Within HSE06, a 2D sheet of monoclinic ordered BiBr0.5I2.5 in Cm (4L) (remark: doubtful) is found to have an electron affinity of 4.31 eV.
The Te_Se defect in hexagonal NbSSe in P-6m2 (1 out of 8) was studied in PBE+D3(BJ) (remark: doubtful), where its density of states within about 0.4 eV of the Fermi level equals 0.718 states/eV per atom.
Within PBE, a (110) slab of cubic Li2PtGa in F-43m (8.5 Å thin film) (remark: doubtful: it includes the strain energy of another functional's geometry) is found to have a surface energy of 0.92 J/m².
Within r2SCAN+rVV10, triclinic Sc8InGaAl2N12 in P-1 (remark: doubtful: it includes the strain energy of another functional's geometry) is found to have an energy of mixing from Sc4InAlN6 and Sc4GaAlN6 in the C2/m structure of 5.513 meV/atom.
A (11-20) slab of rhombohedral LiMgH3 in R3c (5.0 Å thin film) was studied in PBE+D3, where its computed smallest direct gap equals 3.286 eV.
The Bi_Si defect in B20 cobalt monosilicide in P213 (1 out of 16) was studied in PBEsol (remark: doubtful: it includes the strain energy of another functional's geometry), where its substitution energy equals 5.05 eV.
A (010) slab of monoclinic Pt3NiSi4 in P21/m (3.5 Å thin film) was studied in r2SCAN+rVV10, where its work function equals 4.85 eV.
Within HSE06, a (11-20) slab of rhombohedral Pb4SnSe4Te in R3m (4.3 Å thin film) is found to have a computed band gap of 1.85 eV. In experiments on bulk Pb4SnSe4Te (alloy, Fm-3m), the band gap is 0.14 eV (300 K, handbook value).
tetragonal FeCo4 in I4/mmm was studied in PBE, where its volume equals 11.1 Å³ per atom.
A (11-20) slab of trigonal MgZnSSe in P3m1 (10.1 Å thin film) was studied in PBE, where its electron affinity equals 3.57 eV.
Within LDA, cubic ordered In0.75Ga0.25P in P-43m is found to have a volume of 23.5 Å³ per atom.
The Sc_Y (q = 0) defect (site 3 of 4) in monoclinic Y9Sc2InN12 in C2/m (24 atoms per supercell, pure elements as reference) was studied in PBE, where its formation energy equals -0.05 eV.
A 2D sheet of orthorhombic H3OF in Pnma (2L) was studied in PBE+D3(BJ), where its ionization potential equals 8.91 eV.
Within PW91, a neutral Si vacancy in YSi2 in P6/mmm (24-atom cell) is found to have a density of states within about 0.4 eV of the Fermi level of 0.464 states/eV per atom.
A neutral Ni vacancy in B20 NiSi in P213 (32-atom cell, Si-rich) was studied in PBE, where its formation energy equals 0.26 eV.
cubic Ti4Fe8SnC3 in Pm-3m was studied in PET-OMat-S (machine-learned potential), where its volume equals 10.9 Å³ per atom.
The Mn_Ni defect in tetragonal CoNiSi4 in P4/mmm (1 out of 4) was studied in PBE, where its density of states within about 0.4 eV of the Fermi level equals 0.342 states/eV per atom, its spin polarisation near the Fermi level equals -5.29 %, its net spin moment of the cell equals 0.426 μB and its largest spin moment on one atom equals 0.348 μB.
A (11-20) slab of WC-type niobium(III) nitride in P-6m2 (8.9 Å thin film) was studied in PBE, where its density of states within about 0.2 eV of the Fermi level equals 0.555 states/eV per atom.
A 2D sheet of orthorhombic NbWTe4 in Pmn21 (4L) was studied in LDA, where its computed band gap equals 0.00 eV.
The Ge_i (q = 0) defect in monoclinic SnGeSi10 in Cm (36 atoms per supercell, pure elements as reference) was studied in PBE (remark: doubtful: it includes the strain energy of another functional's geometry), where its formation energy equals 3.36 eV.
A (110) slab of tetragonal MnFe2Co in P4mm (7.9 Å thin film) was studied in PBEsol, where its net magnetic moment equals 2.08 μB per atom.
Within PBEsol, a (010) slab of orthorhombic SnSi2Ge3 in Imm2 (18.0 Å thick hydrogen-passivated film) (remark: doubtful: it includes the strain energy of another functional's geometry) is found to have a surface energy relative to the bulk and H2 molecules of 0.260 J/m².
Within PBE, Pb2CaWO6 in I4/m is found to have a formation energy of -1.99 eV per atom.
The (010) surface of Al3P2As in Imm2 (11.8 Å film) was studied in PBE, where its surface energy equals 0.88 J/m².